Calculated properties

1T-TaS<sub>2</sub> (P-3m1, #164), atomically thin sheet, 2 ML by LDA -> workfunction 5.3 eV [observed: TaS2 (P-3m1): work function 5.2 eV]
rock-salt HfC, (110) surface, 9.7 Å thick film by LDA -> workfunction 3.8 eV [observed: HfC (Fm-3m): work function 4 eV]
HfSi4C5 (I-4), (100) surface, 3.5 Å film by PBEsol -> workfunction 4.4 eV
rock-salt ZrN (Fm-3m, #225), (110) surface, 8.0 Å thick film by AM05 -> workfunction 2.2 eV [observed: ZrN (Fm-3m): work function 3.9 eV]
ZrTe<sub>2</sub> (P-3m1, #164), atomically thin sheet, 4 ML by PBE+D3(BJ) -> workfunction 4.9 eV
RuIr (P-6m2, #187), (11-20) surface, 9.6 Å thick film by PBEsol -> workfunction 4.9 eV
Ni<sub>2</sub>GeSi (Pmn2<sub>1</sub>, #31), (100) surface, 5.1 Å thick film by PBE -> workfunction 4.5 eV
CoNiGeSi (Pmc21), (010) surface, 17.8 Å film by PBE -> workfunction 4.3 eV
Fe<sub>2</sub>GeSi (P2<sub>1</sub>, #4), (100) surface, 13.7 Å thick film by r2SCAN (remark: doubtful) -> workfunction 4.5 eV
B1 HfN, (110) surface, 6.4 Å thick film by PBE -> workfunction 3.4 eV [observed: HfN (Fm-3m): work function 3.7 eV]
Ru<sub>2</sub>GeSi (P2<sub>1</sub>, #4), (100) surface, 14.4 Å thick film by HSE06 -> workfunction 4.7 eV
CoNiSi<sub>4</sub> (R-3m, #166), (11-20) surface, 5.7 Å thick film by r2SCAN -> workfunction 5.0 eV
Li<sub>2</sub>CuO<sub>2</sub> (Immm, #71), (010) surface, 5.4 Å thick film by LDA -> workfunction 3.6 eV
MnP-type PdSi, (100) surface, 8.3 Å thick film by WC -> workfunction 4.9 eV
SrSi<sub>2</sub> (R-3m, #166), (11-20) surface, 9.7 Å thick film by PW91 -> workfunction 3.2 eV
W<sub>3</sub>Ge<sub>2</sub>Si<sub>4</sub> (C2/m, #12), (100) surface, 5.9 Å thick film by PBE -> workfunction 4.7 eV
IrPtSi2 (Pmc21), (010) surface, 12.0 Å film by PBEsol -> workfunction 4.7 eV
Li<sub>2</sub>ZnGe (F-43m, #216), (110) surface, 4.3 Å thick film by PBEsol -> workfunction 3.2 eV
Ca<sub>3</sub>Hg<sub>2</sub>, slab model of the (100) surface, thickness of about 8 Å, with substitution of the outermost Hg by Ag by PBEsol -> workfunction 2.9 eV
HfTi<sub>2</sub>Fe (P4/mmm, #123), (110) surface, 6.3 Å thick film by LDA (remark: doubtful) -> workfunction 4.3 eV
SrCu<sub>2</sub>O<sub>3</sub> (Cmmm, #65), (100) surface, 9.8 Å thick film by r2SCAN -> workfunction 4.2 eV
1T-TiTe2 (P-3m1), sheet, 5 layers by rev-vdW-DF2 -> workfunction 5.1 eV [observed: TiTe2 (1T-CdI2 type, P-3m1): work function 5.5 eV ((001) face, very-low-energy electron diffraction)]
WMoSi<sub>4</sub>, slab model of the (100) surface, ~8 Å thick ({001} of the parent tetragonal lattice), outermost Si replaced by As by r2SCAN -> workfunction 4.9 eV
NbSSe, P<sub>Se</sub> center in a sheet, substitution level 1/12 by PBEsol (remark: doubtful) -> workfunction 5.7 eV
MnAu<sub>2</sub>Al (Fm-3m, #225), (110) surface, 9.0 Å thick film by PBE -> workfunction 4.6 eV
MoGeSi (I4mm), (110) surface, 11.5 Å film by PBEsol+SOC -> workfunction 4.3 eV
PtCuSn2 (P-3m1), (10-10) surface, 7.0 Å film by RPBE -> workfunction 4.0 eV
CuAl<sub>5</sub> (Cmmm, #65), (100) surface, 3.9 Å thick film by LDA -> workfunction 4.3 eV
FeSi-type RuSi (P213), (001) surface, 7.1 Å film by RPBE -> workfunction 4.7 eV
Ag, (10-10) film, about 10 Å thick, with Au for the outermost Ag by PW91 -> workfunction 4.9 eV
fluorite-type ScH<sub>2</sub> (Fm-3m, #225), (110) surface, 5.0 Å thick film by r2SCAN -> workfunction 2.1 eV
WGeSi (I4mm, #107), (110) surface, 4.6 Å thick film by vdW-DF -> workfunction 4.4 eV